First-principles data

| Compound | Symmetry | System | measured | Theory | Remark | Result |
|---|---|---|---|---|---|---|
| InTl3Te2 | No. 8 | - | - | GGA-PBEsol | - | computed band-gap energy 0.00 eV |
| huntite-type Al3YB4O12 | - | - | optical gap 7.5 eV (ultraviolet transmission cutoff) | DD-RSH-CAM | - | computed largest energy gap near the Fermi level 9.850 eV; computed occupied-unoccupied gap 9.850 eV |
| PbBa4At4 | - | film, in (001) orientation,, about 11 Å thick (on the ordered crystal's own axes), with I for the outermost At | - | WC | - | CBM depth below vacuum 2.60 eV |
| CrN2 | No. 194 | vanadium atom occupying a chromium lattice site, 1 in 18 | - | HSE | - | computed largest energy gap near the Fermi level 0.574 eV; computed occupied-unoccupied gap 0.000 eV |
| GaIn3Se4Te4 | No. 1 | - | - | GGA-PBEsol | - | conduction-band effective mass 0.14 m0 |
| CoCu9Sb2 | No. 164 | - | - | GGA-PBEsol | - | average volume per atom 13.2 Å³ per atom |
| Al2Ga6N7P | No. 156 | neutral missing gallium atom (site 4 of 6), 48-atom cell, from the pure elements | - | PET-OMat-S (machine-learned potential) | - | defect formation enthalpy ΔH_f 4.69 eV |
| CaAgRhH6 | F-43m | neutral Ag vacancy, 72-atom cell | - | r²SCAN | - | average outward movement of the atoms coordinating the defect site 0.006 Å; max. displacement of host atoms 0.068 Å |
| BiLa4P2Te | No. 10 | - | - | HSE | - | average volume per atom 31.0 Å³ per atom |
| Cu2BaO2 | No. 141 | rhenium atom occupying a copper lattice site, 1 in 12 | - | r2SCAN+D3(BJ) | - | substitutional energy 3.00 eV |
| SrO3 | No. 41 | (100) face, 11.7 Å film | - | EV93 | - | VBM depth below vacuum 3.58 eV |
| W2SSeTe2 | No. 156 | neutral missing tungsten atom (next to 3 S and 3 Se), 24-atom cell, from the pure elements | - | r2SCAN+rVV10 | - | defect formation enthalpy ΔH_f 4.96 eV |
| Sn4CuAuNi2 | No. 164 | (10-10) face, 7.0 Å film | - | GGA-PBEsol | - | near-Fermi-level density of states (DOS, window half-width ≈ 0.2 eV) 0.567 states/eV per atom |
| In4Zn3AgBa2 | No. 21 | aluminum atom occupying an indium lattice site (site 2 of 3), 1 in 12 | - | HSE | - | substitutional energy 0.40 eV |
| Ag2ZnSnS4 | I-42m | Se substituting for Ag, 1 in 10 | - | r2SCAN+D3(BJ) | doubtful: the moment doesn't fit the electron count, so bands are partly filled on this k-mesh | computed largest energy gap near the Fermi level 0.422 eV; computed occupied-unoccupied gap 0.000 eV |
| AlBiO3 | No. 99 | germanium atom occupying a bismuth lattice site, 1 in 8 | - | r²SCAN | - | substitutional energy 1.37 eV |